Simulation summary

MACE-MPA-0 (machine-learned potential) gives trigonal GaIn<sub>2</sub>N<sub>3</sub> (P3m1) a volume per atom of 15 Å3/atom.
r²SCAN gives rhombohedral Ni<sub>2</sub>PtRu<sub>2</sub>Si<sub>10</sub> (R3m) a volume per atom of 14 Å3/atom.
HSE06 gives orthorhombic ScNaSe<sub>2</sub>O<sub>6</sub> (Pnma) (+6.75% shear strain between [010] and [100]) a computed smallest valence-to-conduction band gap at the same k-point of 5.289 eV. In experiments on unstrained ScNaSe2O6 (Pnma), the optical gap is 5.5 eV (298 K, UV-vis diffuse reflectance).
GLLB-SC gives Hf3Si3N8 (Pm) a computed electronic band gap of 4.0 eV.
LDA gives NbMo2PtS8 (P-6m2) a density of electronic states g(E) within roughly 0.4 eV on either side of the Fermi level of 0.418 states/eV per atom.
PBEsol predicts that hexagonal Li<sub>2</sub>SeO (P6<sub>3</sub>mc) has a formation enthalpy of -1.0 eV/atom.
r²SCAN predicts that hexagonal BaLiAs (P-6m2) (-1.2% biaxial strain in the (0001) plane) (remark: doubtful) has a lowest q = 0 optical phonon frequency ν<sub>opt</sub> (minus sign if imaginary) of 85.49 1/cm.
PBE gives Cu7MnAs4 (P-42m) (at 1 GPa) a net magnetization of 0.2 Bohr magnetons per atom.
r²SCAN gives Cs3MnZn2F9 (P63/mmc) a largest on-site spin moment of 4.630 μ_B.
HSE06@PBE predicts that vacancy-ordered double perovskite cesium hexabromoplatinate (Fm-3m) has a computed smallest valence-to-conduction band gap at the same k-point of 2.405 eV. When it is measured, the optical gap is 1.88 eV (powder).
SevenNet-l3i5 (machine-learned potential) predicts that NaLi2F3 (I4/mmm) has a formation enthalpy of -2.8 eV/atom.
optB88-vdW predicts that monoclinic Zr<sub>8</sub>CN<sub>7</sub> (C2/m) (remark: doubtful: it includes the strain energy of another functional's geometry) has a formation enthalpy of -1.9 eV/atom.
Stillinger-Weber (force field) gives trigonal ordered Cd<sub>0.75</sub>Zn<sub>0.25</sub>S (P3m1) (-2.4% biaxial strain in the (0001) plane) an energy difference ΔE with respect to the unstrained lattice of 12.98 meV/atom and an average in-plane normal stress (+ tensile, − compressive) of -3.792 GPa.
HSE06@PBE predicts that tetragonal ordered Sn<sub>0.0625</sub>Ge<sub>0.0625</sub>Si<sub>0.875</sub> (P-4m2) has a computed smallest valence-to-conduction band gap at the same k-point of 0.871 eV.
r²SCAN+D3(BJ) predicts that ZrSn2S6 (C2/m) (-2.25% biaxial strain in the (001) plane, other dimensions held) has a CBM effective mass of 0.69 m₀.
PBE+U predicts that orthorhombic VCr<sub>2</sub>O<sub>5</sub> (Cmcm) has a volume per atom of 11 Å3/atom.
PBE gives orthorhombic WRuO<sub>5</sub> (Amm2) a density of electronic states g(E) within roughly 0.2 eV on either side of the Fermi level of 0.249 states/eV per atom.
PBEsol gives monoclinic NbTiGe<sub>2</sub>Si<sub>2</sub> (C2) (+0.8% biaxial strain in the (100) plane) a computed electronic band gap of 0.0 eV.
LDA predicts that 3R-tungsten disulfide (+2.4% shear strain between [1-100] and [0001]) (remark: without LO-TO splitting) has an ω<sub>max</sub>(Γ) of 438 1/cm. When unstrained WS2 (P63/mmc) is measured, the highest zone-centre phonon is 438.3 cm⁻¹ (powder, 300 K, infrared reflectance).
LDA gives tetragonal SnMnAg<sub>2</sub>S<sub>4</sub> (I-42m) a volume per atom of 22 Å3/atom.
PBE predicts that orthorhombic tantalum pentoxide (Pmm2) (+1.5% shear strain between [001] and [100]) has an orientationally averaged effective hole mass (harmonic average) of 1.887 m₀, an energy difference ΔE with respect to the unstrained lattice of 0.646 meV/atom and a σ<sub>shear</sub> of 1.063 GPa.
rev-vdW-DF2 gives trigonal PbSiCSn (P3m1) (at 0.5 GPa) a computed electronic band gap of 0.0 eV.
HSE06@PBE gives wurtzite GaN (P63mc) a computed electronic band gap of 2.9 eV. Experimentally, it has a band gap of 3.39 eV (wurtzite, 298 K).
PBE predicts that a freestanding sheet of ordered Sn<sub>0.5</sub>Ge<sub>0.5</sub>Bi<sub>2</sub>Te<sub>4</sub> has a mean nearest-neighbour (NN) spacing of 3.049 Å, a height difference Δz between the highest and lowest atoms of 11.52 Å, a cell length a of 4.388 Å, a lattice parameter b of 7.606 Å and an average of the 6 shortest interatomic distances from the Bi site of 3.181 Å.
PBE predicts that monoclinic NiPd<sub>2</sub>PtSi<sub>4</sub> (Pm) (+1.5% uniaxial strain along [010]) has a first-shell Si bond distance (max.) of 2.917 Å and an average lateral strain of -0.590 %.
PBEsol gives tetragonal TaAlSn<sub>2</sub>O<sub>6</sub> (P4/mmm) a formation enthalpy of -2.2 eV/atom.
PBEsol gives La2Au4CdGe (R-3m) a cell length a of 4.785 Å, a lattice parameter c of 26.79 Å, a ρ<sub>calc</sub> of 11.73 g/cm^3, a mean nearest-neighbour (NN) spacing of 2.929 Å, a shortest bond length from Au to its first coordination sphere of 2.874 Å and a first-shell Au bond distance (max.) of 3.567 Å.
PBE gives hexagonal ReTiS<sub>4</sub> (P-6m2) (on the lattice of WReS4) a density of electronic states g(E) within roughly 0.2 eV on either side of the Fermi level of 0.683 states/eV per atom, a spin polarization around the Fermi energy of 31.86 % and a largest on-site spin moment of 0.481 μ_B.
PET-OMat-S (machine-learned potential) gives rhombohedral thallium vanadium carbide (TlVC2) (R3m) a lowest q = 0 optical phonon frequency ν<sub>opt</sub> (minus sign if imaginary) of 99.30 1/cm.
r²SCAN predicts that monoclinic ordered NiSi<sub>0.25</sub>Ge<sub>0.75</sub> (Pm) (-2% uniaxial strain along [010]) has a volume per atom of 13 Å3/atom.
PBEsol gives tetragonal SnTiCa<sub>2</sub>O<sub>6</sub> (P4/mmm) (remark: without LO-TO splitting) an ω<sub>max</sub>(Γ) of 845 1/cm.
PBE+D3(BJ) gives monoclinic PtVTe<sub>4</sub> (P2/m) (+0.75% uniaxial strain along [001]) a first-shell Te bond distance (max.) of 2.745 Å and an average lateral strain of -0.300 %.